WVO4 in Pmma, #51, FM spin arrangement by DFT-PBE → mean atomic volume 17.5 Å³ per atom
MnFeCo6 in P4/mmm, #123 by SevenNet-0 (machine-learned potential) → mean atomic volume 10.9 Å³ per atom
Mn4ZnO8 in C2/m, #12, +1.6% (001) biaxial strain by CHGNet 0.3.0 (machine-learned potential) → mean atomic volume 12.1 Å³ per atom
TaAlN in P4/nmm, #129 by DFT-PBE → mean atomic volume 13.4 Å³ per atom
trigonal Se in P3121 by MACE-MPA-0 (machine-learned potential) → mean atomic volume 32.2 Å³ per atom; vs expt.: volume = 27.26 Å³/atom (diffraction)
ordered CdSe0.5Te0.5 in P-4m2, #115 by DFT-PBEsol → mean atomic volume 31.2 Å³ per atom
TiO2 in P3_121, #152 by DFT-PBE → mean atomic volume 19.1 Å³ per atom; vs expt.: TiO2 (P42/mnm): volume = 10.40 Å³/atom (diffraction)
Zn2SiGeSb4 in Pc, #7 by DFT (LDA) → mean atomic volume 26.8 Å³ per atom
full-Heusler Co2ZrGa in Fm-3m by MACE-MPA-0 (machine-learned potential) → mean atomic volume 13.9 Å³ per atom
NaBiS2 in I4_1/amd, #141, -2% (001) biaxial strain by PET-MAD-S 1.6 (machine-learned potential) → mean atomic volume 22.7 Å³ per atom
MgZnSe2 in R3m by DFT-PBEsol → mean atomic volume 24.2 Å³ per atom
Li3AgC2O6 in C2/m, #12, under 12 GPa pressure by PET-OMAD-S (machine-learned potential) → mean atomic volume 8.6 Å³ per atom
Na3YCl6 in Fm-3m, #225 by DFT (r2SCAN) → mean atomic volume 28.9 Å³ per atom; vs expt.: Na3YCl6 (P21/c): volume = 25.23 Å³/atom (293 K, diffraction)
TaNbO5 in I4mm, at 2 GPa by PET-OMat-S (machine-learned potential) → mean atomic volume 19.2 Å³ per atom
Ag2As2S3Te3 in Cm, #8 by MACE-MPA-0 (machine-learned potential) → mean atomic volume 30.1 Å³ per atom
TiGeSi in P2, #3, under 12 GPa pressure by r²SCAN+rVV10 → mean atomic volume 13.8 Å³ per atom